HSE06@PBE predicts that a two-dimensional (2D) nanosheet of Bi4GeSnTe8 (No. 12) (1 layer thick) has an IP of 5.08 eV.

DFT-HSE06 gives the (010) surface of GeN4Si2 (No. 11) (film 5.9 angstroms in thickness) an IP of 7.02 eV.

Experimentally, the (110) surface of GaP (F-43m) has an ionisation energy of 6.01 eV ((110) face). DFT (LDA) predicts that the (110) surface of cubic gallium monophosphide (film 9.6 angstroms in thickness) has an IP of 5.51 eV.

AM05 gives the (010) surface of PdSi2Ti (No. 26) (film 4.8 angstroms in thickness) an IP of 4.55 eV.

r²SCAN+rVV10 gives a two-dimensional (2D) nanosheet of GeSe4Sn (No. 12) (1 layer thick) an IP of 6.05 eV.

PBE+D4 gives the (001) surface of β-AlGaO3 (film 5.6 angstroms in thickness) an IP of 7.22 eV.

DFT-r2SCAN gives the (010) surface of AlN5Sc4 (No. 71) (film 4.4 angstroms in thickness) an IP of 3.63 eV.

DFT (LDA) gives the (010) surface of HfO4Sn (No. 65) (film 13.6 angstroms in thickness) an IP of 7.55 eV.

HSE06@PBE predicts that the (110) surface of SSeSn (No. 74) (film 13.3 angstroms in thickness) has an IP of 6.36 eV.

HSE06@PBE predicts that a (110) thin film of CdSe (cadmium(II) selenide) (~9 Å thick) has an IP of 6.29 eV.

WC gives the (0001) surface of SrCd2P2 (P-3m1) (14.6 Å film) an IP of 4.27 eV.

rVV10 predicts that a two-dimensional (2D) nanosheet of molybdomenite (lead(II) selenite) (2-layer slab) has an IP of 6.03 eV.